First-principles data

chalcopyrite magnesium silicon diphosphide
functional: revPBE+D3
volume: 20.0 Å³ per atom
observed: volume 20.65 Å³/atom (diffraction)

B3Cd4LuO10 (#8)
functional: vdW-DF-cx
lattice constant a: 7.915 Å
lattice constant b: 15.706 Å
lattice constant c: 3.433 Å
cell angle β: 99.37 degrees

Ni2TiAl (Fm-3m)
functional: r2SCAN+D4
formation energy: -0.64 eV per atom

cubic scandium sesquioxide
functional: DFT-PBEsol
remark: of the electrons alone, at long wavelengths
refractive index: 2.16
birefringence: 0.000
observed: refractive index 1.9943 (single crystal, at 589.3 nm, small-prism refractometry)

BeAl6O10 (P21/c)
functional: DFT-PBEsol
lattice constant a: 8.942 Å
lattice constant b: 13.852 Å
lattice constant c: 9.575 Å
cell angle β: 90.03 degrees

cubic boron antimonide
functional: DFT-r2SCAN
lattice constant a: 5.246 Å

GdRh2Si2 (#139)
functional: r2SCAN0
lattice constant a: 4.029 Å
lattice constant c: 9.954 Å
observed: a = 4.042, c = 9.986 Å (ThCr2Si2-type tetragonal, powder X-ray diffraction)

1T-zirconium disulphide, cell and ions relaxed in r2SCAN+rVV10
functional: PBEsol with ACBN0's U's
computed band gap: 1.50 eV
observed: band gap 1.68 eV (C6, indirect)